[GGA-PBE] ordered FeGe0.5Si0.5 in No. 4, (100) face, 13.7 Å film: net spin moment = 0.60 μB per atom
[PET-MAD-S 1.6+D3(BJ) (machine-learned potential)] demicheleite-(Br) (BiSBr) in No. 62: average volume per atom = 27.5 Å³/atom [experiment: volume 26.00 Å³/atom (diffraction)]